| Crystal | Symmetry | System | experiment | Theory | Volume [Å³ per atom] |
|---|---|---|---|---|---|
| calcium tin oxide Ca2SnO4 | Pbam | (100) in-plane biaxial strain of +3% | unstrained Ca2SnO4 (Pbam): volume 13.02 Å³/atom (diffraction) | DFT-r2SCAN | 13.7 |
| Nb3Se4 | P63/m | - | volume 21.48 Å³/atom (diffraction) | GFN1-xTB (tight binding) | 20.4 |
| Pt3AuSb8 | R-3 | - | - | DFT-r2SCAN | 23.5 |
| SnPbMg2Se2Te2 | P3m1 | - | - | DFT-r2SCAN | 32.1 |
| Rb2Na2AuBr2Cl | P2/m | - | - | PET-OMat-S (machine-learned potential) | 35.5 |
| Ta3AgAu2Zn6 intermetallic | Cmmm | - | - | rMS-RPBEl | 15.6 |
| CuAg5As2S8 | C2 | at 2 GPa | - | DFT-r2SCAN | 21.1 |
| HgS | P42/mnm | - | HgS (F-43m): volume 25.05 Å³/atom (diffraction) | PET-OMat-S (machine-learned potential) | 28.4 |
| Sb4Se3 | R-3m | - | - | PET-OMAD-S+D3(BJ) (machine-learned potential) | 25.8 |
| CaHg3STe3 | Amm2 | - | - | DFT-HSE06 | 35.1 |
| niobium molybdenum nitride Nb3MoN3 | Immm | - | - | DFT-r2SCAN | 11.6 |
| barium calcium tin antimonide BaCa3Sn2Sb4 | C2 | under 4 GPa | - | DFT-PBEsol | 27.8 |